DFT results

r²SCAN+D3(BJ)-ATM gives NaAgTiF₆ (space group P312, trigonal) (remark: without LO-TO splitting) a highest Γ-point phonon frequency of 586 cm^-1.

DFT-r2SCAN predicts that Zr2Si (space group I4/mcm) (-0.8% biaxial strain in the (001) plane) has a (001) out-of-plane strain of 0.488 %.

PET-MAD-S 1.6 (machine-learned potential) predicts that ordered Cd₀.₅Hg₀.₂₅Zn₀.₂₅Te (space group R3m, rhombohedral) has a heat of formation of -0.5 eV/atom.

WC gives GeMo2SiSb2 (space group P-4m2) a mean atomic volume of 18 Å^3/atom.

rVV10 gives ordered HgSe₀.₅Te₀.₅ (space group R3m, rhombohedral) a density of states N(E) averaged over approximately EF ± 0.2 eV of 0.537 states/eV per atom and an average band velocity magnitude at EF of 4.429 10⁵ m/s.

DFT-r2SCAN predicts that SnGeSi (space group C2/m, monoclinic) (biaxially strained by -0.8% in the (100) plane) has a lowest Γ-point phonon frequency excluding acoustic modes (imaginary reported as negative) of 59.84 cm^-1.

DFT-HSE06 gives KCd₂InSe₄ (space group I4̄2m, tetragonal) (remark: doubtful: it relaxed to a cell whose proportions differ from the given one's by over 8%) a lowest Γ-point phonon frequency excluding acoustic modes (imaginary reported as negative) of 41.02 cm^-1.

DFT-PBEsol gives Na₂CdGeTe₂Se₂ (space group C2, monoclinic) a heat of formation of -0.5 eV/atom.

WC gives L12 TiPd₃ (under biaxial strain of +2% in the (001) plane, other dimensions fixed) (remark: without LO-TO splitting) a highest Γ-point phonon frequency of 198 cm^-1.

DFT-r2SCAN gives MgLa₂ (space group P4/mmm, tetragonal) a mean atomic volume of 34 Å^3/atom.

DFT-r2SCAN gives infinite-layer SrCuO₂ (space group P4/mmm, tetragonal) a mean atomic volume of 13 Å^3/atom.

DFT-HSE06 gives ScLaPt₂Al₂ (space group P3̄m1, trigonal) (4 GPa) a density of states N(E) averaged over approximately EF ± 0.2 eV of 0.456 states/eV per atom.

DFT-r2SCAN gives TaAuNi2 (space group I4/mmm) (on the lattice of TaRhNi2) an average nearest-neighbor distance of 2.615 Å and an average Au-site bond length (12 nearest neighbors) of 2.632 Å.

r²SCAN+SOC predicts that ScCo₃B (space group Pm3̄m, cubic) has a magnetization M of 0.2 μB per atom.

HISS gives Fe₃Ir₄Ga (space group P4/mmm, tetragonal) a mean atomic volume of 14 Å^3/atom.

mTASK gives LiBa₂AgSb₂ (space group P6̄m2, hexagonal) a calculated smallest direct gap of 1.304 eV.

GW (G0W0@r²SCAN) predicts that Ba₃Ga₂O₆ (space group I4/mmm, tetragonal) has a calculated smallest direct gap of 2.975 eV.

DFT-r2SCAN predicts that Ba2V3O9 (space group P21) (-1% biaxial strain in the (001) plane) has a distance from Ba to its farthest first-shell neighbor of 3.205 Å and a (001) out-of-plane strain of 0.613 %.

DFT-r2SCAN gives BaSrAuZn (space group R3m, rhombohedral) a bulk resistivity at room temperature of 47 micro-ohm cm.

HSE06+D3(BJ) predicts that HBiS2 (space group C2/m) has a CBM effective mass of 0.17 m_e.

DFT-HSE06 predicts that Ba3SrTa2O9 (space group P63/m) has a calculated band-gap energy of 5.7 eV.

MACE-MPA-0 (machine-learned potential) predicts that Sc₅AlN₆ (space group P2/m, monoclinic) (remark: without LO-TO splitting) has a highest Γ-point phonon frequency of 667 cm^-1.

optB88-vdW gives Cu3Au-type VIr₃ (uniaxial strain ∥ [001]: +3%) (remark: without LO-TO splitting) a highest Γ-point phonon frequency of 176 cm^-1.

DFT-PBEsol predicts that ordered HgS₀.₂Se₀.₈ (space group I4̄m2, tetragonal) (remark: without LO-TO splitting) has a highest Γ-point phonon frequency of 230 cm^-1.

DFT-HSE06 gives wurtzite MgTe (biaxially strained by -0.75% in the (0001) plane) a lowest Γ-point phonon frequency excluding acoustic modes (imaginary reported as negative) of 40.60 cm^-1.

SOGGA gives Ca₃Se₂Te (space group P3̄m1, trigonal) a calculated band-gap energy of 1.3 eV.

DFT-r2SCAN predicts that Pd2GaAl2 (space group C2/m) has a length of lattice vector a of 7.306 Å, a unit-cell parameter b of 4.220 Å, a c of 5.182 Å, a mass density of 6.995 g/cm^3, an average nearest-neighbor distance of 2.526 Å and a mean separation ⟨d⟩ between gallium and its 6 closest neighbors of 2.574 Å.

rVV10 gives SnHgSe₂ (space group P6₃mc, hexagonal) a lowest Γ-point phonon frequency excluding acoustic modes (imaginary reported as negative) of 11.30 cm^-1.

DFT-PBEsol predicts that Ba2LaNbO6 (space group I4/m) (+0.8% uniaxial strain along [100]) has an energy relative to the unstrained structure of 0.377 meV atom⁻¹ and a uniaxial normal stress (compression negative) of 0.956 GPa.

PET-OMAD-S (machine-learned potential) gives cubic Hf₃N₄ (uniaxial strain ∥ [110]: -1.5%) a mean atomic volume of 10 Å^3/atom. Measurements on unstrained Hf3N4 (I-43d) find a volume of 10.75 Å³/atom (diffraction).

PET-OMAD-S (machine-learned potential) gives YPd2Si2 (space group I4/mmm) a bulk modulus of 134 GPa.

GAM predicts that CdHfN2 (space group R-3m) has a C33 of 251.9 GPa, a C44 of 19.27 GPa and a Poisson's ratio (Hill) of 0.340.